DFT results

Experiment gives K2Se (Fm-3m) a volume of 37.69 Å³/atom (diffraction). DFT (PBE) gives antifluorite K2Se (Fm-3m, No. 225) a mean atomic volume of 38.7 A^3/atom. PET-OMat-S (machine-learned potential) predicts that tetragonal perovskite CaMnO3 has a mean atomic volume of 10.8 A^3/atom. PET-OMat-S (machine-learned potential) gives Ti3Zn (Pm-3m, No. 221) a mean atomic volume of 16.2 A^3/atom. optB88-vdW predicts that TaWRu3Co3 (P4mm, No. 99) (-0.75% biaxial strain in the (001) plane) has a mean atomic volume of 13.1 A^3/atom. PBE+D4 predicts that B2AsSb (P-4m2) has a mean atomic volume of 15.7 A^3/atom. AM05 gives CoAgCu2 (Pmm2, No. 25) (+0.8% uniaxial strain along [001]) a mean atomic volume of 12.6 A^3/atom. PBE+U gives Cu4MnF7 (F-43m) a mean atomic volume of 15.8 A^3/atom. DFT (PBE) predicts that AlBNP (P3m1, No. 156) has a mean atomic volume of 11.6 A^3/atom.